First-principles data

ReMg₄N₅ in P-1 was studied in DFT-PBEsol, where its volume per atom equals 12.8 Å³ per atom.

Within r2SCAN+U, V₂MgF₆ in P2₁ is found to have a volume per atom of 12.0 Å³ per atom.

Within DFT-r2SCAN, LiN in Pmmm is found to have a volume per atom of 9.3 Å³ per atom.

Within r2SCAN+rVV10, NbCsI₆ in C2/c is found to have a volume per atom of 40.1 Å³ per atom.

Within r2SCAN+rVV10, CuNBr in Cmce is found to have a volume per atom of 20.2 Å³ per atom.

Hf₇B₄N₅ in R-3m was studied in DFT-PBE, where its volume per atom equals 11.1 Å³ per atom.

MgB₂C₂ in Pnma was studied in DFT-r2SCAN, where its volume per atom equals 9.6 Å³ per atom.

GaGd₂Ge₂ in P4/mbm was studied in DFT-r2SCAN, where its volume per atom equals 22.1 Å³ per atom.

Within DFT-HSE06, AgCd3SeI5 in Cm is found to have a volume per atom of 41.3 Å³ per atom.

4H-Ba₀.₅Sr₀.₅MnO₃ was studied in r2SCAN+U, where its volume per atom equals 12.2 Å³ per atom.

Within r2SCAN+rVV10, NbSiSe₄Br₄ in P1 (non-spin-polarized) is found to have a volume per atom of 30.3 Å³ per atom.

NiLaO₃ in Pnma was studied in r2SCAN+U, where its volume per atom equals 11.4 Å³ per atom. Measurements on NiLaO3 (R-3c) find a volume of 11.25 Å³/atom (diffraction).

Mn₂O₇Se₂ in C2 was studied in r2SCAN+U+rVV10, where its volume per atom equals 14.9 Å³ per atom.

Within r2SCAN+rVV10, Cs2AgAsBr6 in P4mm is found to have a volume per atom of 32.6 Å³ per atom.

MnRuPt6 in Fm-3m was studied in DFT-r2SCAN, where its volume per atom equals 15.0 Å³ per atom.

Within r2SCAN+rVV10, Cr₃Mn₃Se₈ in R-3m is found to have a volume per atom of 21.6 Å³ per atom.